Calculated properties

[PET-OMAD-S+D3(BJ) (machine-learned potential)] empressite (AgTe), -2.4% biaxial strain in the (001) plane (remark: doubtful: it relaxed to a cell whose proportions differ from the given one's by over 8%): average volume per atom = 22.8 Å³/atom [measured: unstrained AgTe (Pnma): volume 25.74 Å³/atom (diffraction)]
[SevenNet-0 (machine-learned potential)] BaCu₂PAs in No. 107 (remark: doubtful: it relaxed to a cell whose proportions differ from the given one's by over 8%): average volume per atom = 19.6 Å³/atom
[PBE] Al2InN3 in P-3m1, -2% biaxial strain in the (0001) plane: average volume per atom = 9.6 Å³/atom
[PBE] Pt₂NiGe₂ in No. 38: average volume per atom = 15.6 Å³/atom
[r2SCAN] K2Te in Fm-3m: average volume per atom = 45.7 Å³/atom [measured: volume 45.15 Å³/atom (diffraction)]
[PET-OMat-S (machine-learned potential)] cubic calcium difluoride, +1% uniaxial strain along [001]: average volume per atom = 14.1 Å³/atom [measured: unstrained CaF2 (Fm-3m): volume 13.58 Å³/atom (diffraction)]
[MACE-MPA-0+D3(BJ) (machine-learned potential)] BiAsSTe2 in R3m: average volume per atom = 28.8 Å³/atom
[PBE] AuAlO2 in R-3m: average volume per atom = 11.3 Å³/atom